First-principles data

Experimentally, YbMn2O5 (Pbam) has a volume of 10.71 Å³/atom (diffraction). r²SCAN+U predicts that mullite-type YbMn₂O₅ has an average volume per atom of 10.7 A^3/atom.